compound	symmetry	system	experiment	theory	remark	result
InScGaAlO6	R3	-	-	LDA	doubtful	hole mass (harmonic mean over directions) 2.037 m_e
SbAsO4	-	sheet	-	r2SCAN	-	lattice constant a 4.856 Å; lattice constant b 6.980 Å; height between the outermost atoms 3.295 Å
ordered Sn0.25Ge0.5Si0.25O2	P-1	-	-	PBEsol	-	volume 9.7 Å³ per atom
InSb (indium monoantimonide)	-	-	volume 33.85 Å³/atom (diffraction)	revTPSS	-	volume 35.2 Å³ per atom
CrTaSe4	Pmn21	-	-	MS2	-	net magnetic moment 0.48 μB per atom
MgSn3O4	Cm	sheet, 1 monolayer	-	PBE+D3(BJ)	-	formation energy -1.39 eV per atom
Al2O3 (aluminum(III) oxide)	R3m	(11-20) surface, 9.0 Å slab	bulk Al2O3 (α, R-3c): band gap 8.8 eV (300 K)	HSE06@PBE	-	calculated smallest direct gap 5.228 eV
FePd (iron palladium)	R-3m	Mn_{Fe}, 1/16 substitution	-	PBEsol	-	substitution energy 0.13 eV